Calculated properties

formula  space group  theory  atomic volume [Å^3/atom]  experiment
BaZn3GeN4  Cm, monoclinic  r2SCAN  13  -
MnAl6  Cmcm  r2SCAN  15  -
SrHf2N3  P-3m1, trigonal  r2SCAN  13  -
B1 MgS  -  r2SCAN+rVV10  17  volume 17.61 Å³/atom (diffraction)
Cs2AgTaTe4  Fddd  r2SCAN+rVV10  40  -
ZrNbCN  P4/nmm, tetragonal  r2SCAN  12  -
As2Se3  C2/m, monoclinic  HSE06+D3  22  volume 23.13 Å³/atom (diffraction)
LaIrTe  Pnma, orthorhombic  r2SCAN  25  -
Rb2AuAs  Cmcm, orthorhombic  r2SCAN+rVV10  32  -
AgNiCoO4  P2/m, monoclinic  r2SCAN  12  -
Cu3AlGeS5  P1  r2SCAN  18  -
PtI2  Im-3m  r2SCAN  38  -
GaSiO2N  C2/m  r2SCAN  9  -
Sc4BeB6  Cmmm  r2SCAN  11  -
ScPd2Si  Cmcm, orthorhombic  r2SCAN  16  -
KNaLiAs  P21/m, monoclinic  r2SCAN  26  -
Mo8BS16Br3  R32, rhombohedral  r2SCAN+rVV10  20  -
InSbTe4  C2/m  r2SCAN+rVV10  31  -
Cu3Ge  I4/mmm, tetragonal  r2SCAN  12  -
CoNi3P8  R-3, rhombohedral  r2SCAN  13  -
Fe2TeO6  P42/mnm, tetragonal  r2SCAN+U  11  volume 10.71 Å³/atom (diffraction)
In2TeSe  R3m  r2SCAN+rVV10  33  -
ErCl3  P42/mnm, tetragonal  r2SCAN+rVV10  28  -
K2Hf4Mo3Si3O24  C2, monoclinic  r2SCAN  17  -
Ba4CaSb3O12  Im-3m  r2SCAN  15  -
CdPtTe2Cl2  P-3m1, trigonal  r2SCAN+rVV10  27  -
SrThV2O8  Pc, monoclinic  r2SCAN  14  -
Ca4Ta2O9  P-3c1, trigonal  r2SCAN  13  -
KNaCaSiS4  P21212, orthorhombic  HSE06  24  -
Cr2RuB12  Pnnm  r2SCAN  8  -
GaN  P42/mnm, tetragonal  HSE06  12  GaN (P63mc): volume 11.52 Å³/atom (diffraction)
V2B  P42/mnm, tetragonal  r2SCAN  12  -